Computed values

[LDA] Ti2PdN in R-3m: volume = 12.1 Å^3/atom
[rVV10] monoclinic ZrTi₂S₃H₃Br₃ in No. 8: average electron effective mass = 1.40 m₀
[PBEsol] trigonal PtAuIn₂ in No. 164: electrical resistivity at 300 K = 7.1 μΩ·cm
[SevenNet-0 (machine-learned potential)] tetragonal CdNbIr₂ in No. 123: G_H = 33.26 GPa, E_Hill = 94.24 GPa, elastic constant C11 = 226.2 GPa, elastic constant C12 = 142.5 GPa, elastic constant C13 = 183.9 GPa, elastic constant C33 = 259.4 GPa
[HSE06] monoclinic Cu₂GeO₂ in No. 15: calculated band-gap energy = 2.25 eV
[PBEsol] L12 TaRh₃, +1.2% uniaxial strain along [001] (remark: without LO-TO splitting): highest optical phonon frequency at Γ = 227 1/cm
[r²SCAN] monoclinic GaAl₂N₂P in No. 4: density ρ = 3.793 g/cm3, average distance from each atom to its closest neighbor = 1.987 Å, unit-cell parameter a = 5.813 Å, lattice constant b = 5.433 Å, lattice parameter c = 5.817 Å, β (conventional cell) = 119.5 deg
[PBEsol] PbSi3CGe3 in R3m (remark: without LO-TO splitting): highest optical phonon frequency at Γ = 729 1/cm
[PET-OMat-S (machine-learned potential)] cubic Cr₂Pt in No. 227: ΔH_f = -0.08 eV atom⁻¹
[AM05] hexagonal YZr₃ in No. 194: mean density of states in a window of roughly ±0.2 eV centred on E_F = 0.913 states/eV per atom
[PBEsol] monoclinic NaLiAu₂F₈ in No. 12, +3.6% biaxial strain in the (001) plane, other dimensions held (remark: without LO-TO splitting): highest optical phonon frequency at Γ = 585 1/cm
[HSE06] orthorhombic Mo₂InSn₃ in No. 42: volume = 20.6 Å^3/atom
[PBEsol] rhombohedral Pb₄HgSe₃Te₂ in No. 160: ΔH_f = -0.36 eV atom⁻¹
[rVV10] trigonal HfSnS₄ in No. 164, 1 + 1 superlattice: volume = 23.2 Å^3/atom
[HSE06] tetragonal Cs₂MgI₄ in No. 139: calculated minimum direct energy gap = 3.795 eV
[r2SCAN+rVV10] trigonal CsNbTeO₆ in No. 149: calculated minimum direct energy gap = 2.471 eV
[HSE06] Ca4NPTe in Cmcm, on the lattice of Ca4NAsTe: calculated minimum direct energy gap = 1.894 eV
[PBEsol] orthorhombic AuSn in No. 62 (remark: without LO-TO splitting): highest optical phonon frequency at Γ = 151 1/cm
[PBEsol] Mo in Im-3m, +1% uniaxial strain along [110]: volume = 15.4 Å^3/atom; vs measured: unstrained Mo (Im-3m): volume = 15.57 Å³/atom (diffraction)
[PET-OMat-S (machine-learned potential)] LiGa3As2Te2 in P-4m2: compression modulus = 39 GPa
[HSE12s] monoclinic Cd₃BiClI₂ in No. 6: calculated band-gap energy = 0.64 eV
[r²SCAN] tetragonal K₂TeO₄ in No. 139: density ρ = 4.310 g/cm3, average distance from each atom to its closest neighbor = 2.129 Å, unit-cell parameter a = 3.953 Å, lattice parameter c = 13.30 Å, average of the 9 shortest interatomic distances from the K site = 2.829 Å
[PBEsol] CdSiF6 in R-3, +2% biaxial strain in the (10-10) plane, other dimensions held: lowest zone-center optical phonon frequency (negative if imaginary) = 93.29 1/cm
[PET-OMAD-S (machine-learned potential)] tetragonal Si₂GeSn in No. 115: elastic constant C44 = 46.23 GPa, ν (Hill average) = 0.268, estimated Vickers hardness (empirical correlation) = 5.459 GPa, longitudinal wave speed c_L in a polycrystal = 5.156 km s⁻¹, speed of sound (shear waves, polycrystal) = 2.903 km s⁻¹, θ_D from the mean sound velocity = 333.6 K